Q: What does PBEsol give for Cr3Ge [Pm-3n] (-2% biaxial strain in the (001) plane)?
A: The mean atomic volume is 11 Å³ per atom.

Task: estimate the BEEF-vdW result for monoclinic CuAg<sub>2</sub>C<sub>3</sub>N<sub>3</sub>S<sub>3</sub> [Cm, #8] ((001) biaxial strain, ε = +1.2%).
Answer: mean atomic volume 22 Å³ per atom

Q: What does PET-MAD-S 1.6 (machine-learned potential) give for tetragonal MgAg<sub>2</sub>SiTe<sub>4</sub> [I-4, #82]?
A: The mean atomic volume is 31 Å³ per atom.

Q: What does PET-MAD-S 1.6 (machine-learned potential) give for BaCa3Pb8 [R32]?
A: The mean atomic volume is 37 Å³ per atom.

Task: estimate the LDA result for trigonal MgZnSe<sub>2</sub> [P3m1, #156].
Answer: mean atomic volume 23 Å³ per atom

Q: What does PET-OMat-S (machine-learned potential) give for tetragonal HgS (mercury(II) sulfide) [P4<sub>2</sub>/mnm, #136]?
A: The mean atomic volume is 28 Å³ per atom.
In experiments on HgS (F-43m), the volume is 25.05 Å³/atom (diffraction).

Q: What does PET-MAD-S 1.6 (machine-learned potential) give for rhombohedral In<sub>5</sub>P<sub>2</sub>As<sub>3</sub> [R3m, #160]?
A: The mean atomic volume is 27 Å³ per atom.

Q: What does MACE-MPA-0 (machine-learned potential) give for tetragonal Mg<sub>2</sub>HfZr<sub>7</sub>Zn<sub>2</sub> [I4mm, #107] (under uniaxial strain of +1% in the [001] direction)?
A: The mean atomic volume is 22 Å³ per atom.